The (0001) surface of TlNdTe2 [R-3m] was studied in r²SCAN+rVV10, where its γ<sub>surf</sub> equals 0.3 J m-2. Within r²SCAN+rVV10, a (1 1 0)-oriented MgB<sub>4</sub>O<sub>7</sub> surface [#63] is found to have a VBM depth below vacuum of 7.0 eV. Within r2SCAN, La<sub>2</sub>CoSb<sub>4</sub> [#115] is found to have a magnetization M of 0.0 μ_B/atom. Within r2SCAN, a (1 1 1)-oriented Li<sub>6</sub>NI<sub>3</sub> surface [#225] (remark: perhaps lowered by a distortion) is found to have a γ<sub>surf</sub> of 0.3 J m-2. Within HSE06+D3, VOSe [#12] is found to have a calculated electronic band gap of 0.0 eV. CuO [#15] was studied in r²SCAN+U, where its calculated electronic band gap equals 1.7 eV. Within r2SCAN, Ti<sub>7</sub>Mn<sub>8</sub>Ga [#99] is found to have a magnetization M of 0.2 μ_B/atom. Within PBEsol, PbZr<sub>2</sub>O<sub>2</sub> [#139] is found to have a magnetization M of 0.0 μ_B/atom. bunsenite (NiO) was studied in r2SCAN, where its shear modulus of elasticity equals 101 GPa and its tensile modulus equals 262 GPa. As measured, it has a shear modulus of 84 GPa (298 K, fully dense) and a Young's modulus of 231.9 GPa (single crystal, 298 K). LaVP<sub>2</sub> [#57] was studied in r²SCAN+rVV10 (remark: the magnetic order is undecided), where its largest local moment equals 1.29 μB, its magnetization equals 0.00 T and its absolute spin polarisation at the Fermi level equals 0.00 %. BaMg<sub>2</sub>Sb<sub>2</sub> [#164] was studied in HSE06, where its calculated minimum direct band gap equals 2.11 eV. Within r²SCAN+U, RhV<sub>2</sub>O<sub>5</sub> [#15] is found to have a largest local moment of 1.13 μB, a magnetization of 0.42 T, an absolute spin polarisation at the Fermi level of 100 % and an energy of the lowest non-ferromagnetic order relative to the ferromagnetic state of 21.9 meV per magnetic atom.